Calculated properties

Within r2SCAN, HfMoGe (space group Pnma) is found to have a compression modulus of 188 GPa.

Within r2SCAN+rVV10, wurtzite gallium monophosphide is found to have a compression modulus of 90 GPa. Measurements on GaP (zincblende, F-43m) find a bulk modulus of 88.7 GPa.

Within PBEsol, Nb2MoB2 (space group P4/mbm) is found to have a formation energy per atom of -0.7 eV per atom.

Within LDA, C15 TaV2 (space group Fd-3m) is found to have a formation energy per atom of -0.1 eV per atom.

Within r2SCAN+U+rVV10, USb2O6 (space group C2/m) is found to have a shear modulus G of 39 GPa and a Young's modulus of 93 GPa.

Within r2SCAN+rVV10, Mg2CdZnS4 (space group I-42m) is found to have a compression modulus of 66 GPa.

Within r2SCAN, Zr8ON2 (space group C2/m) is found to have a formation energy per atom of -1.3 eV per atom.

AgGaTeS (space group Cc) was studied in r2SCAN+rVV10, where its mean atomic volume equals 25 Å³/atom.

CaMnI4 (space group C2/m) was studied in r2SCAN+rVV10, where its D_calc equals 4.53 g/cc, its formation energy with respect to competing phases equals 18 meV atom⁻¹ and its E_coh equals 3.23 eV per atom.

Fe4Ni5Zn (space group C2/m) was studied in r2SCAN, where its max. atomic moment equals 3.06 μ_B, its saturation magnetic polarisation Js equals 1.51 T, its magnitude of the spin polarisation P at the Fermi energy equals 58 % and its magnetic energy difference ΔE = E_other − EFM (lowest-energy other order) equals 44 meV per magnetic atom.

YPd3S4 (space group Pm-3n) was studied in r2SCAN, where its formation energy per atom equals -1.0 eV per atom.

the La8Ir24AuGa15(111) surface (space group Cmm2) was studied in r2SCAN, where its surface energy per unit area equals 1.7 J/m^2.

Within r2SCAN, wurtzite ZnTe (space group P63mc) is found to have a magnetic moment of 0.0 μB/atom.

Within r2SCAN, titanium monosilicide (TiSi) (space group Cmcm) is found to have a D_calc of 4.27 g/cc, a formation energy with respect to competing phases of -41 meV atom⁻¹, an E_coh of 5.46 eV per atom and an electronic DOS g(EF) of 0.31 per eV per atom. Experiment gives TiSi (orthorhombic, Pnma) a density of 4.32 g/cm³ (theoretical density).

Mg2Ag6Al (space group P42/mnm) was studied in r2SCAN, where its D_calc equals 7.79 g/cc, its formation energy with respect to competing phases equals 2 meV atom⁻¹, its E_coh equals 2.82 eV per atom and its electronic DOS g(EF) equals 0.22 per eV per atom.

Within r2SCAN, the (10-10) surface of TiP-type HfAs (space group P63/mmc) is found to have a r2SCAN-calculated energy of nondissociative adsorption of NH3 of -1.33 eV.

the TiFe6Ge6(0001) surface (space group P6/mmm) was studied in r2SCAN, where its surface energy per unit area equals 1.3 J/m^2.

UPd2Si2 (space group I4/mmm) was studied in r2SCAN, where its mean atomic volume equals 17 Å³/atom. When it is measured, the volume is 17.67 Å³/atom (diffraction).

Within r2SCAN+rVV10, without spin-orbit coupling, at 300 K, Sr5Ge2N6 (space group C2/c) is found to have an electron density-of-states effective mass of 0.30 m_0 and a density of states effective mass of holes mdh of 2.76 m_0.

GeSeS (space group I212121) was studied in r2SCAN, where its formation energy per atom equals -0.3 eV per atom.

brucite MDH was studied in r2SCAN+rVV10, where its magnetic moment equals 0.0 μB/atom.

Zn2AsN3 (space group Cmc21) was studied in r2SCAN, where its compression modulus equals 170 GPa.

the Ti3GeN(150) surface (space group Cmcm) was studied in r2SCAN+rVV10, where its surface energy per unit area equals 2.4 J/m^2.

Within r2SCAN, Y2Ti3O9 (space group Pnma) is found to have a calculated energy gap of 3.1 eV.